Benchmark for α-CuAlBr4

Band gap: expt.: 4.39 eV (optical gap, powder, diffuse reflectance onset) | calculated: DFT (PBEsol) 2.15 eV; HSE06 hybrid DFT 3.91 eV; PBEsol+D3(BJ) 2.57 eV; r2SCAN meta-GGA 2.70 eV; DFT (PBE) 2.10 eV; HSE12 4.42 eV; GAM 2.36 eV